DFT results

tin lead germanide SnPbGe₂ (Pmn2₁), -3% biaxial (001) strain at constant perpendicular cell length
functional: LAK
density of states N(E) averaged over approximately EF ± 0.2 eV: 0.036 states/eV per atom

magnesium mercury zinc telluride MgHgZn₂Te₄ (P4̄m2), -2.25% [100] uniaxial strain
functional: PET-OMat-S (machine-learned potential)
average volume per atom: 32.2 A^3/atom

NbRuCuAl (Pmmm), +1.6% biaxial strain in the (001) plane
functional: MACE-MPA-0 (machine-learned potential)
remark: doubtful: it relaxed to a cell whose proportions differ from the given one's by over 8%
E_strain: 8.805 meV/atom
average of the two in-plane principal stresses (tension taken as positive): 5.759 GPa

ferroelectric LiNbO₃
functional: MACE-MPA-0+D3(BJ) (machine-learned potential)
average volume per atom: 10.8 A^3/atom
experimental value: volume = 10.55 Å³/atom (diffraction)

HfWC (P3m1)
functional: PET-OMat-S (machine-learned potential)
remark: without LO-TO splitting
maximum zone-center phonon frequency (no LO-TO splitting): 634 cm⁻¹

Sb₂Te₃, two-dimensional structure, in-plane uniaxial ε = +1%, ⊥ shortest lattice translation
functional: DFT-LDA
unit cell dimension a: 4.188 Å
unit-cell edge length b: 10.46 Å
nearest-neighbor distance averaged over all atoms: 2.894 Å
z_max − z_min of the atomic positions: 6.393 Å
smallest first-neighbour distance of antimony: 2.831 Å
largest Sb–ligand distance in the first coordination shell: 3.281 Å

β-TaNO (P2₁/c), +1.5% uniaxial deformation along [100], cell otherwise fixed
functional: DFT-LDA
E_strain: 3.221 meV/atom
uniaxial stress (tension positive): 6.965 GPa

PtMoS4 (P2/m)
functional: rev-vdW-DF2
remark: without LO-TO splitting
maximum zone-center phonon frequency (no LO-TO splitting): 350 cm⁻¹

lead zirconium tin oxide Pb₂ZrSnO₆ (I4mm), at the lattice parameters of Pb₂ZrTiO₆
functional: DFT (PBEsol)
average electron effective mass: 0.31 m0

barium zirconium titanium oxide Ba₂ZrTiO₆ (P4mm), +2% [100] uniaxial strain
functional: DFT-LDA
E_strain: 4.326 meV/atom
uniaxial stress (tension positive): 5.218 GPa

indium aluminum phosphide InAlP₂ (P3m1)
functional: DFT (PBEsol)
isotropic aggregate VS: 3.157 km s⁻¹
elastic Debye temperature θD: 369.7 K

Al₅BP₆ (Cm)
functional: PET-OMat-S (machine-learned potential)
average volume per atom: 19.1 A^3/atom